Computed values

At the DFT (PBE) level, a Zn-on-Ga substitution (site 1 of 3) in InGa₆YN₈ (P4̄2m) (1/12 substitution) (remark: doubtful) shows a total spin moment m_s of the cell of 0.333 μB and a maximum local spin moment of 0.059 μB.
At the revPBE level, the (001) fcc Co surface (slab thickness = 8.8 Å) shows a magnetization M of 1.75 μ_B/atom.
At the mBJ level, a Sb-on-Si substitution in SiO₂ (Pna2₁) (25% Sb substitution) shows a total spin moment m_s of the cell of 1 μB and a maximum local spin moment of 0.259 μB.
According to DFT (PBEsol), a Sn-on-In substitution in InGaO₃ (R32) (1/8 substitution) (remark: doubtful: it includes the strain energy of another functional's geometry) has a substitution energy E_sub of 0.70 eV.
According to DFT (PBEsol), a neutral vacant N site in Ge₃N₄ (I4̄3d) (28 atoms/cell) (remark: doubtful) has a total spin moment m_s of the cell of 0.101 μB and a maximum local spin moment of 0.004 μB.
According to revPBE, a Ni-on-Pt substitution in PtCu₂ (Immm) (20% Ni substitution) has a density of states within about 0.4 eV of the Fermi energy of 0.539 states/eV per atom.
According to DFT (PBEsol), a neutral Ga-on-Al antisite (site 3 of 3) in Ga₂Al₅As₇ (P1) (28-atom supercell, elemental reference states) has a defect formation energy of 0.25 eV.
At the DFT-LDA level, a neutral vacant Ru site in RuIrCo (P3m1) (27 atoms/cell) shows a density of states within about 0.4 eV of the Fermi energy of 1.325 states/eV per atom, a degree of spin polarisation around E_F of -5.00 % and a maximum local spin moment of 0.924 μB.
According to DFT (PBEsol), Si₄GeC₃ (P4̄3m) (remark: doubtful) has a density of states within about 0.4 eV of the Fermi energy of 0.116 states/eV per atom.
According to DFT (PBE), the (112̄0) Ga₂AlPAs₂ surface (P3m1) (slab thickness = 4.0 Å) has an ionization potential (IP) of 5.47 eV.
At the HSE06 hybrid DFT level, Cd₂HgSeTe₂ (P3m1) shows a calculated E_g^dir of 0.449 eV.
At the PBE+D3 level, a sheet of β-MgCl2 (P-3m1) (1 layer) shows an ionization potential (IP) of 8.29 eV.
At the r2SCAN meta-GGA level, Ca₂VN₃ (C2/c) shows a mean atomic volume of 14.0 A^3/atom. Measurements on it find a volume of 14.09 Å³/atom (293 K, diffraction).
At the DFT (PBEsol) level, Li₄Ag₈ZnGa₃ (Pm3̄m) shows a calculated density of 7.997 g/cm3, an average nearest-neighbor distance of 2.694 Å, a unit-cell parameter a of 6.231 Å, an average bond length from Ga to its 8 closest atoms of 2.701 Å and an average bond length from Zn to its 8 closest atoms of 2.690 Å.
At the PBE+D3(BJ) level, a sheet of HfSn₂S₆ (R3̄) (number of layers: 2) shows an electron affinity of 5.83 eV.
According to PBE+D3(BJ), a sheet of MnZnPCl (R3m) (number of layers: 3) (remark: not the ground state) has a maximum local spin moment of 4.138 μB.
According to r2SCAN meta-GGA, C15 HfV₂ has a density of states within about 0.4 eV of the Fermi energy of 2.135 states/eV per atom.
According to DFT (PBEsol), the (110) zinc blende GaN surface (slab thickness = 4.8 Å) has a calculated E_g^dir of 1.739 eV. Experiment gives bulk GaN (zinc blende, F-43m) a band gap of 3.28 eV (direct).
At the PET-OMat-S (machine-learned potential) level, a neutral Mo-on-Se antisite (4-fold site) in lacunar spinel Mo₄GaSe₈ (26-atom supercell, elemental reference states) shows a defect formation energy of 3.96 eV.
At the SevenNet-0 (machine-learned potential) level, a neutral native O interstitial in B-type Sc₂O₃ (in the oxygen-rich limit, using a cell of 30 atoms) shows a defect formation energy of 1.77 eV.
According to DFT-LDA, the (110) rock salt YBi surface (Fm3̄m) (slab thickness = 13.2 Å) has a calculated band-gap energy of 0.00 eV. Experiment gives bulk YBi (Fm-3m) a band gap of 0 eV (metallic, no gap).
At the r²SCAN+rVV10 level, TaReS₄ (Pm) (remark: doubtful: it includes the strain energy of another functional's geometry) shows an E_form of -1.06 eV per atom.
According to DFT (PBE), the (101̄0) wurtzite CdTe surface (P6₃mc) (slab thickness = 12.1 Å) has a calculated E_g^dir of 1.179 eV. Experiment gives CdTe (P63mc) a band gap of 1.47 eV (film, UV-Vis absorption).
At the DFT (PBEsol) level, the (001) surface of GaNb4Se8 (F-43m) (5.2 Å film) shows a surface formation energy of 0.46 J/m².